- Li2TlBiCl6 (Fm-3m): PET-OMAD-S (machine-learned potential) ΔH_f -1.00 eV/atom
- Al4CuPt (Cmmm): DFT (r2SCAN) ΔH_f -0.38 eV/atom
- MnCrO4 (Cmmm): DFT (PBE) ΔH_f -1.78 eV/atom
- NiPdGe4 (R-3m): LAK (remark: doubtful: it includes the strain energy of another functional's geometry) ΔH_f 0.00 eV/atom
- Ni7Fe (Fm-3m): MACE-MPA-0 (machine-learned potential) ΔH_f -0.03 eV/atom
- In6Se7 (P2_1/m): PET-OMAD-S (machine-learned potential) ΔH_f -0.47 eV/atom
- Pt3CoHf2Si4 (C222): DFT (PBE) ΔH_f -0.74 eV/atom
- Al2MgO4 spinel: PW91 ΔH_f -3.10 eV/atom; vs experiment: formation enthalpy -2299.1 kJ/mol (298.15 K, oxide melt solution calorimetry)
- Ni3Fe (R-3m): PET-OMat-S (machine-learned potential) ΔH_f -0.01 eV/atom
- ZrWSe4 (P3m1): vdW-DF-C09 ΔH_f -0.78 eV/atom
- HfZr3O8 (P1): MACE-MPA-0+D3(BJ) (machine-learned potential) ΔH_f -3.64 eV/atom
- CuSnCd2O4 (P4mm): DFT (PBE) ΔH_f -0.81 eV/atom
- Mg3Hg3S5Se (P3m1): PET-OMat-S (machine-learned potential) ΔH_f -0.75 eV/atom
- PdIr2Si3 (P4mm): DFT (LDA) ΔH_f -0.55 eV/atom
- BAs (P63/mmc): rVV10 ΔH_f 0.38 eV/atom
- SnAg (P3m1): r2SCAN+D3(BJ) (remark: doubtful: it includes the strain energy of another functional's geometry) ΔH_f 0.17 eV/atom
- LiNbO3-type TaLiO3: DFT (r2SCAN) ΔH_f -2.97 eV/atom; vs experiment: formation enthalpy -1416 kJ/mol (rhombohedral, powder, 298 K, oxide melt solution calorimetry with thermochemical cycle)
- Ga3TeSe2 (Cm): MACE-MPA-0+D3(BJ) (machine-learned potential) ΔH_f -0.50 eV/atom
- TcNBr (P-6m2): MACE-MPA-0 (machine-learned potential) (remark: doubtful: it includes the strain energy of another functional's geometry) ΔH_f 0.51 eV/atom
- β-quartz GeO2: DFT (PBE) ΔH_f -1.53 eV/atom; vs experiment: GeO2 (phase not stated): formation enthalpy -538 kJ/mol, or -1.86 eV/atom (298 K)
- NbScPS2 (R3m): PET-OMat-S (machine-learned potential) (remark: doubtful: it includes the strain energy of another functional's geometry) ΔH_f -1.17 eV/atom
- PbBe3S2Se2 (R3m): DFT (PBEsol) ΔH_f -0.68 eV/atom
- Li3PS2Se2 (P-42m), Cmm2 order with 57% unlike pairs: DFT (PBE) (remark: doubtful: the cells may differ in a second way, such as a distortion that only some of them made, so their differences needn't come from the stated change) ΔH_f -0.85 eV/atom
- PdFe4 (Fmmm): DFT (LDA) (remark: doubtful: it includes the strain energy of another functional's geometry) ΔH_f 0.11 eV/atom